DFT results

Formula; Symmetry; Case; Theory; Remark; Result; lab value
Ba2SrO3; C2/m, #12; atomic ordering with C2 symmetry; AK13; doubtful; directionally averaged hole effective mass (harmonic mean) 1.210 m₀; -
ordered Al0.5In0.5P0.5Sb0.5; Pm, #6; -; r2SCAN meta-GGA; -; directionally averaged hole effective mass (harmonic mean) 0.193 m₀; -
Ni3In; P6_3/mmc, #194; +4.5% equibiaxial strain in (0001), other strain components zero; HSE06 hybrid DFT; -; "D(E) averaged from about 0.2 eV below to about 0.2 eV above EF 0.389 states/eV per atom; spin polarization near the Fermi level -42.38 %; maximum atom-resolved spin moment 0.708 Bohr magnetons"; -
H5NCl2; Imm2, #44; -; DFT-LDA; doubtful; directionally averaged hole effective mass (harmonic mean) 3.675 m₀; -
Pb4SnS4Te; I4mm, #107; under uniaxial strain of +1% in the [100] direction; PET-OMAD-S (machine-learned potential); -; cell volume per atom 27.7 A^3/atom; -
La4PtPS2; P2/m, #10; -; DFT-LDA; -; D(E) averaged from about 0.2 eV below to about 0.2 eV above EF 0.709 states/eV per atom; -
NbCo6Ag5; Cmmm, #65; -; WC; -; net spin moment 0.60 μB/atom; -
AgInS2; P3m1, #156; -; DFT (PBEsol); without LO-TO splitting; maximum zone-center phonon frequency (no LO-TO splitting) 317 cm⁻¹; -
Na2Ni3O4; Immm, #71; -; DFT-LDA; -; cell volume per atom 9.8 A^3/atom; -
CrV2WN4; P-6m2, #187; P-6m2 chemical order, 9% hetero-pairs; r2SCAN meta-GGA; -; formation energy -0.86 eV atom⁻¹; -
Ba2GaNbO6; Fm-3m, #225; -; DFT (PBEsol); doubtful; average electron effective mass 1.58 m₀; -
Au3AsSe3; R3c, #161; using the Ag3AsSe3 cell parameters; optB88-vdW; -; calculated Eg (direct) 1.327 eV; -
SrAuS2; C2/m; -; MACE-MPA-0 (machine-learned potential); -; lowest zone-center optical phonon frequency (negative if imaginary) 28.14 cm⁻¹; -
Pt4Cu5Al3; P3m1; -; DFT (PBEsol); -; formation energy -0.46 eV atom⁻¹; -
Ti4Nb4Ta4CoCu3; P-43m, #215; -; HSE06 hybrid DFT; -; calculated E_gap 0.00 eV; -
Ca2SiTe4; Imma, #74; Imma chemical order, 62% hetero-pairs; MACE-MPA-0 (machine-learned potential); -; "GH 14.79 GPa; Hill Young's modulus EH 38.67 GPa; frequency of the highest optical mode at Γ in the computed cell 218.3 cm⁻¹; energy per atom referenced to the Cmmm atomic arrangement 155.7 meV per atom; Poisson's ratio (Hill) 0.307; aggregate compressional wave velocity VP 3.353 km s⁻¹"; -
SnPSe; Pnna, #52; -2% biaxial strain parallel to (001); r2SCAN+rVV10; -; "cell length a 5.205 Å; cell length b 10.39 Å; c 12.08 Å; ρ_calc 4.649 g cm⁻³; average nearest-neighbour interatomic distance 2.416 Å; d_min(Sn–first shell) 2.524 Å"; -
NbW6Al; P4/mmm, #123; +0.8% biaxial strain parallel to (001); PBEsol+DMFT; -; "largest local d moment surviving at long times in the paramagnet 0.057 Bohr magnetons; largest instantaneous d-electron local moment 1.692 Bohr magnetons; effective mass enhancement 1.008"; -
Hf3N4; C2/m, #12; -; BLYP; -; calculated Eg (direct) 1.105 eV; Hf3N4 (I-43d): band gap 1.8 eV (at an unstated temperature, by x-ray absorption and emission)
D022 TaPd3; I4/mmm; +0.8% uniaxial strain along [100]; EAM (force field); -; cell volume per atom 15.7 A^3/atom; unstrained TaPd3 (I4/mmm): volume 15.01 Å³/atom (diffraction)
rhombohedral Ba2BiTaO6; -; +3.6% [1-100]/[0001] shear strain; r2SCAN meta-GGA; -; average electron effective mass 0.50 m₀; -
La4PtO8; Cmmm, #65; -; DFT (PBEsol); -; average electron effective mass 0.58 m₀; -
Cd4OS3; Pmn2_1, #31; under uniaxial strain of -3% in the [100] direction; r2SCAN meta-GGA; -; "directionally averaged hole effective mass (harmonic mean) 0.375 m₀; E_strained − E_unstrained 3.229 meV per atom; uniaxial tensile stress (negative in compression) -1.501 GPa"; -
InVO4; I4_1/a, #88; using the ScVO4 cell parameters; DD-RSH-CAM; -; calculated Eg (direct) 4.257 eV; -
Ge4SO7; R3; -; r2SCAN meta-GGA; -; average electron effective mass 0.27 m₀; -
Ba3HfTi2O9; Amm2, #38; -0.75% biaxial strain parallel to (010); PET-OMat-S (machine-learned potential); -; "E_strained − E_unstrained 1.394 meV per atom; mean biaxial stress (tension positive) -2.177 GPa"; -
Ca4Ir2Co2AlGa; C2; -; MACE-MPA-0 (machine-learned potential); without LO-TO splitting; maximum zone-center phonon frequency (no LO-TO splitting) 299 cm⁻¹; -
NiPtCu6; P4/nmm; -; SevenNet-0 (machine-learned potential); -; cell volume per atom 12.2 A^3/atom; -
ordered Cd0.2Mg0.8Se0.6Te0.4; Cm, #8; -; AM05; -; average electron effective mass 0.17 m₀; -
RbCrI3; C2/m, #12; -; PET-OMat-S (machine-learned potential); -; cell volume per atom 40.5 A^3/atom; RbCrI3 (C2): volume 37.65 Å³/atom (diffraction)
Co3CuAl4; P4/mmm; -; WC; -; D(E) averaged from about 0.2 eV below to about 0.2 eV above EF 0.390 states/eV per atom; -
In5Ga2Sb7; R3m, #160; -; r2SCAN meta-GGA; -; "GH 23.44 GPa; Hill Young's modulus EH 59.94 GPa; C11 79.56 GPa; C12 29.68 GPa; C13 25.42 GPa; C33 86.02 GPa"; -